Simulation summary

According to r²SCAN, CaAgInSi2 (I-4m2) has a cell volume per atom of 21 A^3/atom.
According to r²SCAN, Na2SbO3F (I4mm) has a cell volume per atom of 13 A^3/atom.
According to r²SCAN, AlPt (Pmma) has a cell volume per atom of 14 A^3/atom.
At the LDA level, Cu₃AsSe₄ (P4̄3m) (P = 1.5 GPa) shows a cell volume per atom of 20 A^3/atom.
According to PET-OMAD-S+D3(BJ) (machine-learned potential), ordered Mg₀.₂₅Cd₀.₂₅Hg₀.₅Se (I4̄2m) (uniaxial strain ∥ [100]: +0.8%) has a cell volume per atom of 27 A^3/atom.
At the rigid-ion Morse (force field) level, BaSr2ZnSi2O8 (P-3m1) (-0.75% biaxial strain in the (11-20) plane) shows a cell volume per atom of 13 A^3/atom.
At the CHGNet 0.3.0+D3(BJ) (machine-learned potential) level, Sn₄TiS₄Se₆ (P3m1) (P = 4 GPa) shows a cell volume per atom of 21 A^3/atom.
According to GGA-PBEsol, V2AlC MAX phase (P63/mmc) (-1% uniaxial strain along [11-20]) has a cell volume per atom of 12 A^3/atom.
According to GGA-PBEsol, the Ti-Nb-Ru-Ga compound TiNbRu₃Ga (Amm2) has a cell volume per atom of 14 A^3/atom.
At the r²SCAN level, Ga₄AlBP₆ (P3m1) shows a cell volume per atom of 19 A^3/atom.
At the r²SCAN level, Li₃SbSe₃S (Cm) shows a cell volume per atom of 24 A^3/atom.
At the LDA level, BiSbV₂O₈ (P2) (+3% (100) biaxial strain) shows a cell volume per atom of 15 A^3/atom.
At the AM05 level, the lithium rubidium potassium arsenide LiRbKAs (F4̄3m) shows a cell volume per atom of 33 A^3/atom.
At the HISS level, MoP2 (C2/m) shows a cell volume per atom of 14 A^3/atom.
At the HSE06 level, L21 InLaAg₂ shows a cell volume per atom of 24 A^3/atom. When it is measured, the volume is 22.90 Å³/atom (diffraction).
According to SevenNet-l3i5 (machine-learned potential), open-framework Si (Si24) (Cmcm) has a cell volume per atom of 22 A^3/atom. Experimentally, Si (Fd-3m) has a volume of 20.02 Å³/atom (diffraction).
According to r2SCAN+rVV10, CsCl-type CoSi (Pm-3m) has a cell volume per atom of 10 A^3/atom.
At the LDA+U level, the cobalt platinum oxide CoPt₃O₆ (Cmmm) (P = 2 GPa) (remark: not the ground state) shows a cell volume per atom of 11 A^3/atom.
According to HSE06, Ag2HgGeS2Te2 (C2) has a cell volume per atom of 27 A^3/atom.
At the MS1 level, Nb₃HfCN₃ (P4mm) shows a cell volume per atom of 11 A^3/atom.
According to N12, ordered CdSe₀.₆Te₀.₄ (R3m) (uniaxial strain ∥ [0001]: -0.75%) has a cell volume per atom of 31 A^3/atom.
At the r²SCAN level, ordered AlP₀.₅Sb₀.₅ (P3m1) (+1% (0001) biaxial strain) shows a cell volume per atom of 25 A^3/atom.
According to PET-OMAD-S (machine-learned potential), Ba2ZnWO6 (Fm-3m) has a cell volume per atom of 13 A^3/atom. As measured, Ba2ZnWO6 (Fm-3m) has a volume of 13.37 Å³/atom (diffraction).
At the BLYP level, the barium gallium aluminum sulfide BaGaAlS₄ (P4/nbm) shows a cell volume per atom of 28 A^3/atom.
According to r²SCAN, the Pd-Li compound Pd₇Li (Fm3̄m) has a cell volume per atom of 15 A^3/atom.
At the r2SCAN+SOC level, Nb3B4 (Immm) shows a cell volume per atom of 10 A^3/atom. In experiments on it, the volume is 10.97 Å³/atom (diffraction).
At the HSE06 level, the rubidium barium bismuth antimonide Rb₂Ba₂BiSb (P4̄m2) shows a cell volume per atom of 50 A^3/atom.
According to MACE-MPA-0+D3(BJ) (machine-learned potential), CaH₄O₂Br₂ (C2/m) has a cell volume per atom of 19 A^3/atom.
According to r2SCAN+rVV10, CdPbF6 (R-3) has a cell volume per atom of 15 A^3/atom.
At the PET-MAD-S 1.6 (machine-learned potential) level, the Hf-Ir-Au compound Hf₄IrAu (P4/mmm) shows a cell volume per atom of 20 A^3/atom.
At the r2SCAN+D4 level, Rb₂Ca₂SbBi (P4mm) (uniaxial strain ∥ [100]: -3%) shows a cell volume per atom of 41 A^3/atom.
At the GGA-PBEsol level, La2Ag2O5 (C2/m) (at 2 GPa) shows a cell volume per atom of 15 A^3/atom.